Calculated properties

Within WC, Ag2 Cu4 Ga1 Sn1 in Amm2, #38 (-1% (010) biaxial strain) is found to have an electronic DOS in a window of about ±0.2 eV centered on the Fermi energy of 0.263 states/eV per atom.
C3 Pb1 Si2 in P63mc, #186 (under biaxial strain of +3% in the (11-20) plane, other dimensions fixed) was studied in GGA-PBEsol (remark: doubtful: the gap is so narrow that the bands may be inverted), where its hole effective mass (harmonic mean over directions) equals 0.389 mₑ.
potassium iodate (KIO3) in P1, #1 was studied in HSE06@PBE, where its calculated band gap Eg equals 4.01 eV. In the lab, it shows an optical gap of 4.02 eV (single crystal, 298 K, optical absorption edge).
Within rSCAN, Al10 Mo1 Ni1 in P312, #149 (under biaxial strain of -1.5% in the (0001) plane, other dimensions fixed) is found to have a calculated band gap Eg of 0.00 eV.
Ba1 Cl2 F2 Sr1 in R-3m, #166 was studied in PET-MAD-S 1.6 (machine-learned potential), where its heat of formation equals -3.35 eV atom⁻¹.
AuTe2Cl in Cmcm (at 1.5 GPa) was studied in PET-OMat-S (machine-learned potential), where its cell volume per atom equals 27.0 A^3/atom. Measurements on AuTe2Cl (Cmcm) at ambient pressure find a volume of 26.16 Å³/atom (diffraction).
matlockite-type BaFI in P4/nmm was studied in PW91 (remark: doubtful), where its hole effective mass (harmonic mean over directions) equals 1.008 mₑ.
MoAs2 in Pa-3 was studied in GGA-PBEsol, where its electronic DOS in a window of about ±0.4 eV centered on the Fermi energy equals 0.859 states/eV per atom, its spin polarisation in the vicinity of the Fermi level equals 26.14 %, its maximum local spin moment equals 1.675 μB and its ΔE relative to C2/m equals 696.2 meV per atom.
Within PET-OMat-S (machine-learned potential), CuPt-ordered InGaAs2 in R3m (+2.4% biaxial strain in the (0001) plane) is found to have a cell volume per atom of 27.8 A^3/atom.
Within rev-vdW-DF2, Ca1 Cl4 Sn1 in P4/nmm, #129 is found to have a cell volume per atom of 25.6 A^3/atom.
Within GGA-PBE, S1 Se3 Sn1 Zr1 in P3m1, #156 is found to have a calculated band gap Eg of 0.38 eV.
Within PET-OMat-S (machine-learned potential), Li16 Nb1 O1 P8 Ta1 in R3, #146 is found to have a cell volume per atom of 16.1 A^3/atom.
Within PET-MAD-S 1.6 (machine-learned potential), NbRuO4 in Cmmm (-1% biaxial strain in the (010) plane) is found to have a strain energy of 4.146 meV per atom and a mean in-plane normal stress in the tension-positive convention of -6.137 GPa.
Ga2 In2 P3 Sb1 in Amm2, #38 was studied in GGA-PBEsol, where its calculated band gap Eg equals 0.00 eV.
KInSn2O6 in P4/mmm (at 5 GPa) was studied in PET-MAD-S 1.6 (machine-learned potential), where its cell volume per atom equals 12.6 A^3/atom.
BaSr2Sn3O9 in P4/mmm (-3% biaxial strain in the (001) plane) was studied in HSE06@PBE, where its calculated direct gap Eg,dir equals 4.263 eV.